formula, symmetry, system, method, remark, electron affinity [eV], experiment
CdZnCl4, C2/m, "sheet, 2 ML", PBE+D3(BJ), -, 3.92, -
Al3As2Sb, I-4m2, "(100) surface plane, film 8.3 angstroms in thickness", DFT-HSE06, -, 3.95, -
TiSiO4, Cmmm, "(100) surface, 12.5 Å film", DFT-PBE, -, 6.29, -
InAlO3, P63/mmc, "(10-10) surface plane, film 5.6 angstroms in thickness", DFT-PBEsol, -, 4.50, -
α-caesium chloride, -, "(110) surface plane, film 14.1 angstroms in thickness", DFT-r2SCAN, -, 0.52, -
beta-indium(II) selenide, -, "sheet, 2 ML", PBE+D3(BJ), -, 4.58, "InSe (layered, R3m): electron affinity 4.45 eV (few layers)"
CdZnSeTe, R3m, "(11-20) surface, 12.7 Å film", DFT (LDA), -, 4.34, -
InGaSe2, R3m, "sheet, 3 ML", DFT-HSE06, doubtful, 4.51, -
In3Al2P5, I-4m2, "(100) surface plane, film 8.1 angstroms in thickness", DFT-PBEsol, -, 4.18, -
Sc2Ge2S5, P-3m1, "sheet, layer count 1", r2SCAN+rVV10, -, 5.01, -
t-hafnium(IV) oxide, -, "(100) surface plane, film 3.5 angstroms in thickness", DFT-r2SCAN, -, 1.96, HfO2 (phase not stated): electron affinity 2.7 eV
SnSi2Ge3, Imm2, "(010) surface plane, film thickness: 12.1 Å, termination: H", DFT-PBEsol, -, 3.62, -
MgSn5O6, Cm, "sheet, layer count 1", PBE+D3(BJ), doubtful, 2.67, -
zinc monoselenide (ZnSe), -, "(110) film, about 10 Å thick, with oxygen in place of the outermost selenium", PBE+D3, -, 4.45, -
germanium carbide (GeC), P63/mmc, "sheet, 3 ML", DFT-HSE06, -, 3.90, -
CuPt-type InAlP2, -, "(11-20) surface plane, film 8.1 angstroms in thickness", DFT-PBE, -, 4.02, -
α-tin(II) oxide, P4/nmm, "sheet, layer count 1", optB86b-vdW, -, 2.53, "SnO (P4/nmm): electron affinity 3.8 eV (printed film about 4 nm thick, UPS)"
Hf4SeS7, -, sheet, TPSS, -, 5.17, -
Sc3InN4, P4/mmm, "(110) surface plane, film 6.8 angstroms in thickness", HSE06+D3(BJ)-ATM, -, 2.41, -
CdZnS2, P3m1, "(11-20) surface, 7.9 Å film", DFT-PBEsol, -, 4.00, -
2H-indium monoarsenide, -, "(10-10) surface plane, film 7.5 angstroms in thickness", RPBE, -, 4.04, "InAs (zincblende, F-43m): electron affinity 4.9 eV (298 K)"
Hf2Se3S, Cm, "sheet, 2 ML", PBE+D3(BJ), -, 5.09, -
HfSnS4, C2/m, "sheet, 2 ML", DFT (LDA), -, 6.51, -
SnCdSSe, R3m, "sheet, 3 ML", HSE06@PBE, doubtful, 4.47, -
Ga3PSb2, Imm2, "(100) surface plane, film 8.3 angstroms in thickness", HSE06@PBE, -, 3.68, -
wurtzite cadmium(II) telluride, -, "(11-20) surface plane, film 9.3 angstroms in thickness", HSE06@PBE, -, 3.66, "CdTe (zinc blende, F-43m): electron affinity 4.28 eV (300 K)"
SiP, -, sheet, DFT-PBE, -, 3.93, -
LaLuCO, R3m, "(11-20) surface plane, film 7.1 angstroms in thickness", revPBE+D3(BJ), -, 1.65, -
silicon(IV) oxide (SiO2), -, "(100) film, ~8 Å thick", HSEsol, -, 3.56, -
InGaPAs, R3m, "(11-20) surface plane, film 8.3 angstroms in thickness", HSE06@PBE, -, 3.69, -
NaYS2, R-3m, "(11-20) surface, 4.0 Å film", DFT-PBE, -, 2.51, -
BiSbI6, R3, "sheet, layer count 1", HSE06@PBE, -, 3.66, -